Simulation summary

MACE-MPA-0 (machine-learned potential) predicts that Zr₃Ta₃Ir₂ (R32) has a mean atomic volume of 18.5 Å³/atom.
PET-MAD-S 1.6 (machine-learned potential) predicts that Nb₂V₂Pt (P2/c) (periodic 2/2 multilayer) has a mean atomic volume of 15.6 Å³/atom.
DFT (r2SCAN) gives Y₂N (P6₃mc) a mean atomic volume of 21.1 Å³/atom.
PET-MAD-S 1.6 (machine-learned potential) predicts that La₂CuAuIn₂Ga₄ (Pmm2) (periodic 2/2 multilayer) has a mean atomic volume of 21.3 Å³/atom.
DFT (PBEsol) gives HfZr2AlN (Cmcm) a mean atomic volume of 16.9 Å³/atom.
DFT (PBEsol) gives BaSr3In4P4 (I4mm) a mean atomic volume of 28.7 Å³/atom.
Experimentally, BiSbO4 (C2/c) has a volume of 12.86 Å³/atom (293 K, diffraction). SevenNet-l3i5 (machine-learned potential) gives bismuth antimonate (I4₁/a) a mean atomic volume of 14.0 Å³/atom.
rev-vdW-DF2 gives niobium disulfide (R3̄m) a mean atomic volume of 19.5 Å³/atom.
hybrid DFT (HSE06) predicts that Rb₂AgAuC₄ (P4̄m2) (periodic 2/2 multilayer) has a mean atomic volume of 28.2 Å³/atom.
PET-OMAD-S (machine-learned potential) predicts that Ti4CdAu (P4/mmm) (1 + 1 superlattice) has a mean atomic volume of 17.0 Å³/atom.
PET-MAD-S 1.6 (machine-learned potential) predicts that Na2SrCaSb2 (P-4m2) (3 + 3 superlattice) has a mean atomic volume of 34.9 Å³/atom.
MACE-MPA-0 (machine-learned potential) predicts that NiPdAl (P4/nbm) (periodic 2/2 multilayer) has a mean atomic volume of 13.9 Å³/atom.
Experiment gives CeO2 (Fm-3m) a volume of 13.19 Å³/atom (295 K, diffraction). TM predicts that ceria (CeO₂) (Fm3̄m) has a mean atomic volume of 13.4 Å³/atom.
Experimentally, Ca3SnO (Pm-3m) has a volume of 22.59 Å³/atom (diffraction). SOGGA gives antiperovskite Ca3SnO (Pm-3m) a mean atomic volume of 21.8 Å³/atom.
MACE-MPA-0+D3(BJ) (machine-learned potential) predicts that Hg₃ZnSeSTe₂ (P3m1) (periodic 1/1 multilayer) has a mean atomic volume of 29.8 Å³/atom.
DFT (r2SCAN) gives Ta₂Pd (I4/mcm) a mean atomic volume of 17.3 Å³/atom.
DFT (PBEsol) gives Nb₅Ag (Cmmm) a mean atomic volume of 17.3 Å³/atom.
DFT (PBEsol) gives BaAg₂Al (Cmcm) a mean atomic volume of 25.0 Å³/atom.
DFT (PBEsol) gives D019 Ti₃Sn (P6₃/mmc) a mean atomic volume of 17.3 Å³/atom.
DFT (r2SCAN) gives CrMoB (P4/nbm) (periodic 2/2 multilayer) a mean atomic volume of 10.7 Å³/atom.
DFT (r2SCAN) gives BaSrNi₂S₆ (P3̄m1) (periodic 2/2 multilayer) a mean atomic volume of 21.0 Å³/atom.
DFT (PBEsol) predicts that Pb₂CdSe₃ (Immm) has a mean atomic volume of 26.4 Å³/atom.
rev-vdW-DF2 gives TaSeS (R3̄m) (periodic 4/4 multilayer) a mean atomic volume of 20.7 Å³/atom.
PET-OMat-S (machine-learned potential) gives Ti4MnCr (Cmmm) (1 + 1 superlattice) a mean atomic volume of 14.9 Å³/atom.